At the LDA level, In<sub>3</sub>AlP<sub>3</sub>As (space group #6) shows a computed widest gap near the Fermi level of 0.567 eV and a computed gap between filled and empty levels of 0.567 eV.
At the WC level, the Sn<sub>In</sub> defect in ZnCdIn<sub>4</sub>S<sub>8</sub> (space group #119) (substitution level 1/8) shows a computed widest gap near the Fermi level of 0.691 eV and a computed gap between filled and empty levels of 0.000 eV.
At the BLYP+D3 level, Ge3Si3N8 (space group Imm2) shows a computed widest gap near the Fermi level of 2.151 eV and a computed gap between filled and empty levels of 2.151 eV.
According to r2SCAN, the V<sub>K</sub><sup>0</sup> defect (8-fold site) in K<sub>2</sub>PO<sub>3</sub>F (space group #62) (cell size N<sub>atoms</sub> = 28) has a computed widest gap near the Fermi level of 5.390 eV and a computed gap between filled and empty levels of 0.000 eV.
At the PBE0 level, B6P5N (space group Cm) shows a computed widest gap near the Fermi level of 2.765 eV and a computed gap between filled and empty levels of 2.765 eV.
Experiment gives Al0.5Ga1.5O3 (alloy, monoclinic beta, C2/m) a band gap of 5.15 eV (film, XPS energy loss onset). According to HSE06@PBE, Ga3AlO6 (space group R3) has a computed widest gap near the Fermi level of 5.203 eV and a computed gap between filled and empty levels of 5.203 eV.
At the GFN1-xTB (tight binding) level, TiSi<sub>5</sub>C<sub>6</sub> (space group #156) shows a computed widest gap near the Fermi level of 0.539 eV and a computed gap between filled and empty levels of 0.539 eV.
According to PBE, GeBi<sub>2</sub>Se<sub>2</sub>Te<sub>2</sub> (space group #160) (remark: doubtful: the k-points may have missed a band edge, or a crossing of bands) has a computed widest gap near the Fermi level of 0.299 eV and a computed gap between filled and empty levels of 0.299 eV.
According to PBE, a neutral S-on-Se antisite in Zn4TeSe2S (space group P-42m) (32-atom cell) has a computed widest gap near the Fermi level of 1.090 eV and a computed gap between filled and empty levels of 1.090 eV.
According to AM05, the O<sub>i</sub><sup>0</sup> defect in Hf<sub>3</sub>ZrO<sub>8</sub> (space group #121) (cell size N<sub>atoms</sub> = 24) has a computed widest gap near the Fermi level of 4.094 eV and a computed gap between filled and empty levels of 4.094 eV.
At the HSEsol level, a neutral O vacancy (next to 1 Sn and 1 Ti) in Ba3SnTi2O9 (space group Cmm2) (30-atom cell) shows a computed widest gap near the Fermi level of 2.685 eV and a computed gap between filled and empty levels of 2.685 eV.
According to PBEsol, Rb2MnS2 (space group Ibam) has a computed widest gap near the Fermi level of 0.953 eV and a computed gap between filled and empty levels of 0.953 eV.
According to PW91, the P<sub>Si</sub> defect (site 7 of 7) in GeSi<sub>7</sub>C<sub>8</sub> (space group #156) (x_P = 14.3%) (remark: doubtful) has a computed widest gap near the Fermi level of 1.153 eV.
According to WC, Cd<sub>3</sub>Al<sub>2</sub>SnO<sub>8</sub> (space group #8) has a computed widest gap near the Fermi level of 0.804 eV and a computed gap between filled and empty levels of 0.804 eV.
According to PBEsol+D3, the F<sub>i</sub><sup>0</sup> defect in Ga<sub>2</sub>AlP<sub>3</sub> (space group #156) (cell size N<sub>atoms</sub> = 24) has a computed widest gap near the Fermi level of 1.561 eV and a computed gap between filled and empty levels of 0.000 eV.
At the r2SCAN0 level, the Si<sub>Sn</sub><sup>0</sup> defect in SnSi<sub>2</sub>C<sub>3</sub> (space group #156) (cell size N<sub>atoms</sub> = 54) shows a computed widest gap near the Fermi level of 2.526 eV and a computed gap between filled and empty levels of 2.526 eV.
As measured, GaAlO3 (alloy, R-3c) has a band gap of 6.45 eV (film, XPS energy-loss onset). At the PBE0 level, the Pb<sub>Ga</sub> defect (6-fold site) in GaAlO<sub>3</sub> (space group #8) (substitution level 1/6) shows a computed widest gap near the Fermi level of 1.933 eV, a computed gap between filled and empty levels of 1.548 eV, a net spin moment of the cell of 1 μB and a largest spin moment on one atom of 0.164 μB.
At the r2SCAN0 level, O substituting for P in Al4PAs3 (space group R3m) (1 in 4) shows a computed widest gap near the Fermi level of 0.439 eV and a computed gap between filled and empty levels of 0.000 eV.
According to HSE06@PBE, Cd2SSe (space group P3m1) has a computed widest gap near the Fermi level of 1.546 eV and a computed gap between filled and empty levels of 1.546 eV.
Measurements on unstrained MoWS4 (alloy, P63/mmc) find a band gap of 1.4 eV (photoluminescence at ambient conditions). According to LDA, MoWS<sub>4</sub> (space group #187) ((0001) biaxial strain, ε<sub>∥</sub> = -0.5%) has a computed widest gap near the Fermi level of 0.726 eV and a computed gap between filled and empty levels of 0.726 eV.
At the HSE06 level, Cd substituting for In in ScIn2AlN4 (space group P-42m) (25% Cd) shows a computed widest gap near the Fermi level of 1.276 eV, a computed gap between filled and empty levels of 0.000 eV, a net spin moment of the cell of 1 μB and a largest spin moment on one atom of 0.200 μB.
At the PBEsol level, MgInAlO<sub>4</sub> (space group #160) shows a computed widest gap near the Fermi level of 2.389 eV and a computed gap between filled and empty levels of 2.389 eV.
At the SCAN level, the Ga<sub>Al</sub><sup>0</sup> defect in Ga<sub>2</sub>AlAs<sub>3</sub> (space group #156) (cell size N<sub>atoms</sub> = 24) shows a computed widest gap near the Fermi level of 0.723 eV and a computed gap between filled and empty levels of 0.723 eV.
According to LDA, the Ga<sub>Cd</sub> defect (site 8 of 8) in Cd<sub>8</sub>S<sub>5</sub>Se<sub>3</sub> (space group #6) (substitution level 1/16) has a computed widest gap near the Fermi level of 0.475 eV and a computed gap between filled and empty levels of 0.000 eV.